Simulation summary

tetragonal GdAgOSe (space group P4/nmm); r²SCAN; formation energy -2.13 eV per atom
TiCoNi2Ge2 (space group P4mm); optB86b-vdW; net magnetic moment 0.31 μB per atom
Hf11Ru (space group Immm), -3.6% biaxial strain in the (010) plane; MACE-MPA-0 (machine-learned potential); energy relative to the unstrained cell 16.45 meV/atom; mean in-plane stress, positive in tension -3.160 GPa
Mg2ScPd3 (space group P4/mmm); PBEsol; density of states within about 0.2 eV of the Fermi level 0.468 states/eV per atom; elastic constant C44 51.88 GPa
Rb2KI3Br6 (space group C2/m); PBEsol; formation energy -1.10 eV per atom
trigonal GaIn₃N₃As (space group P3m1); SCAN+rVV10; formation energy -0.04 eV per atom
tetragonal HfRh (space group P4/mmm), constrained to the TiRh lattice; PBEsol; elastic Debye temperature 285.4 K [experimental value: unstrained HfRh (phase not stated): Debye temperature = 270 K (calorimetric, annealed 3 h at 1600 C)]
orthorhombic InB₂Al₂P₅ (space group C222₁); r²SCAN; density 3.266 g/cm³; mean distance to the nearest neighbour 2.194 Å; lattice constant a 5.090 Å; lattice constant b 27.06 Å; lattice constant c 5.099 Å; mean distance from the B site to its 4 nearest neighbours 2.098 Å
monoclinic BiSb₃As₄S₄ (space group Cm); r2SCAN+rVV10 (remark: doubtful: it includes the strain energy of another functional's geometry); formation energy -0.15 eV per atom
orthorhombic RuCrSb₂ (space group Pmc2₁), moments aligned ↑↑↓↓; OFR2; density of states within about 0.4 eV of the Fermi level 0.621 states/eV per atom; largest spin moment on one atom 2.918 μB
cubic HfCoNi₄ (space group F-43m); PET-OMat-S (machine-learned potential); lowest optical phonon at the zone centre (negative if imaginary) 90.63 cm⁻¹
B20 ruthenium monosilicide, ε_biax = +0.75% in the (111) plane; r²SCAN; volume 13.2 Å³ per atom
orthorhombic Ba₄NiNbO₈ (space group Cmmm); SevenNet-0 (machine-learned potential); bulk modulus 73 GPa
triclinic Hf₃TiRh₄Si₄ (space group P-1); HSE12; density of states within about 0.4 eV of the Fermi level 0.444 states/eV per atom
rhombohedral Ru₂CoNi₂Al₃ (space group R3m), uniaxial [1-100] strain of +2%; r²SCAN; volume 12.5 Å³ per atom
hcp platinum; GFN1-xTB (tight binding) (remark: doubtful: it relaxed to a cell whose proportions differ from the given one's by over 8%); volume 17.6 Å³ per atom [experimental value: Pt (Fm-3m): volume = 15.09 Å³/atom (diffraction)]
Ta8GaP3 (space group P422); PBEsol; volume 15.5 Å³ per atom
Gd2C (space group R-3m); PBEsol+U; net magnetic moment 5.14 μB per atom [experimental value: saturation moment per atom = 5.2 μB (anti-CdCl2-type layered rhombohedral, single crystal, 2 K, vibrating sample magnetometry)]
rhombohedral Cs₄CrGeBr₁₂ (space group R-3m), uniaxial [0001] strain of +1.5%; N12; density of states within about 0.4 eV of the Fermi level 0.856 states/eV per atom; spin polarisation near the Fermi level 26.68 %; largest spin moment on one atom 2.259 μB
trigonal BiAs₂Te₃ (space group P-3m1), +1.2% shear, axes [1-100] and [0001]; rev-vdW-DF2; energy relative to the unstrained cell 0.516 meV/atom; shear stress 0.474 GPa
Fr2TeCl6 (space group Fm-3m), +2.4% biaxial strain in the (110) plane, other dimensions held; r²SCAN (remark: doubtful); hole mass (harmonic mean over directions) 2.684 m_e
SnPb4Se4Te (space group R3m); r2SCAN+rVV10; density 7.811 g/cm³; mean distance to the nearest neighbour 3.068 Å; lattice constant a 4.375 Å; lattice constant c 53.53 Å; mean distance from the Pb site to its 6 nearest neighbours 3.097 Å
β-tin selenide, under biaxial strain of +3% in the (001) plane, other dimensions fixed; r²SCAN; mean electron effective mass 0.22 electron masses
rhombohedral Ge₇Si₂C (space group R3m); r²SCAN; lattice constant a 3.833 Å; lattice constant c 47.17 Å; density 4.785 g/cm³; mean distance to the nearest neighbour 2.296 Å
SnHg3S4 (space group Pmm2); PBEsol; hole mass (harmonic mean over directions) 1.318 m_e; energy relative to the I-42m order 3.947 meV/atom
Zn7CuO8 (space group P4/mmm), +1% biaxial strain in the (110) plane; SevenNet-l3i5 (machine-learned potential); volume 10.2 Å³ per atom
beta-lead(II) oxide (space group Pbcm), uniaxial [010] strain of +1%; rev-vdW-DF2; onset of strong absorption (10 per μm) 2.574 eV; reflectance at 589 nm 27.34 %; refractive index at 589 nm 3.192; extinction coefficient at 589 nm 0.021; refractive index at 193 nm 1.711; extinction coefficient at 193 nm 1.662 [experimental value: unstrained PbO (massicot, Pbcm): refractive index = 2.61 (at 589 nm)]
tetragonal Ti₂CrIr₂NiAl₂ (space group P-4m2); r²SCAN (remark: doubtful); net magnetic moment 0.12 μB per atom
1T-vanadium disulfide, at 6 GPa; vdW-DF-cx; density of states within about 0.2 eV of the Fermi level 0.684 states/eV per atom; mean Fermi velocity 3.409 10⁵ m/s
cubic ScNi₄Zn (space group F-43m); HISS; density of states within about 0.2 eV of the Fermi level 0.366 states/eV per atom
trigonal Zn₆SSe₄Te (space group P3m1); HSE06@PBE; computed smallest direct gap 1.287 eV
trigonal Ba₃ScMn₂O₉ (space group P-3m1); CHGNet 0.3.0 (machine-learned potential) (remark: not the ground state; without LO-TO splitting); highest zone-center phonon frequency 670 cm⁻¹